Simulation summary

We ran r²SCAN on ZrNiAsP (P4/nmm) and found that its cell volume per atom is 15.4 A^3/atom.
We ran r²SCAN+rVV10 on anti-K2NiF4-type Ca₄Sb₂O and found that its cell volume per atom is 25.2 A^3/atom. Measurements on Ca4Sb2O (I4/mmm) find a volume of 25.53 Å³/atom (diffraction).
When Br4 Nb3 Se8 (P-1, triclinic) is calculated with r²SCAN+rVV10, the cell volume per atom is 26.5 A^3/atom.
When Hf1 La3 Mg3 O12 Ta1 (P1, triclinic) is calculated with r²SCAN, the cell volume per atom is 12.5 A^3/atom.
When Cl8 Ge1 H8 S8 Zn7 (P1, triclinic) is calculated with r²SCAN, the cell volume per atom is 20.7 A^3/atom.
We ran r²SCAN on Cd2 S1 Se1 (I4₁/amd, tetragonal) and found that its cell volume per atom is 21.6 A^3/atom.
We ran r²SCAN on Co15 Cu1 S32 Th1 Zn7 (R3m, rhombohedral) and found that its cell volume per atom is 16.1 A^3/atom.
We ran r²SCAN on Lu16 Ni1 O56 Ti15 (R-3m, rhombohedral) and found that its cell volume per atom is 11.3 A^3/atom.
We ran r²SCAN on Hf4 In4 Nb2 Pt6 Sb1 Sn1 (C2, monoclinic) and found that its cell volume per atom is 21.0 A^3/atom.
When Co1 Ga2 Nb9 O48 Sc9 Ta3 (P2, monoclinic) is calculated with r²SCAN, the cell volume per atom is 11.3 A^3/atom.
We ran r²SCAN on VIr2Pt6 (P-31m) and found that its cell volume per atom is 14.8 A^3/atom.
We ran r²SCAN on defect pyrochlore CsW₂O₆ and found that its cell volume per atom is 15.3 A^3/atom.